{"compound": "NaMgP", "space_group": "P6_3mc, #186", "system": "(0001) in-plane biaxial strain of +1.5%", "method": "DFT-LDA", "unit-cell edge length a [angstrom]": 4.308, "c-axis lattice parameter [angstrom]": 8.981, "crystal density [g/cm³]": 1.800, "average nearest-neighbor distance [angstrom]": 2.628, "shortest Mg–neighbor distance in the first coordination shell [angstrom]": 2.514, "longest Mg–X distance (X = first-shell neighbor) [angstrom]": 2.514}
{"compound": "GaSc3O6", "space_group": "R-3, #148", "system": "under 6 GPa pressure", "method": "DFT (PBE)", "remark": "without LO-TO splitting", "highest-frequency Γ mode without LO–TO splitting [cm⁻¹]": 663}
{"compound": "Ni", "space_group": "Cmcm, #63", "measured": "Ni (Fm-3m): volume = 10.94 Å³/atom (diffraction)", "method": "DFT (PBEsol)", "cell volume per atom [Å^3/atom]": 11}
{"compound": "B2 AlRh", "space_group": "Pm-3m, #221", "system": "in the unit cell of FeRh", "method": "optB88-vdW", "bulk modulus [GPa]": 197}
{"compound": "Hg6SeS2Te3", "space_group": "P31m, #157", "method": "SevenNet-0 (machine-learned potential)", "bulk modulus [GPa]": 36}
{"compound": "AuIn", "space_group": "Pm-3m, #221", "method": "PET-OMAD-S (machine-learned potential)", "cell volume per atom [Å^3/atom]": 20}
{"compound": "TaMoS4", "space_group": "P-3m1", "method": "r2SCAN+D3(BJ)", "cell volume per atom [Å^3/atom]": 19}
{"compound": "PtPdGa2", "space_group": "P4/mmm", "system": "on the lattice of PtNiGa2", "method": "PET-OMat-S (machine-learned potential)", "remark": "without LO-TO splitting", "highest-frequency Γ mode without LO–TO splitting [cm⁻¹]": 224}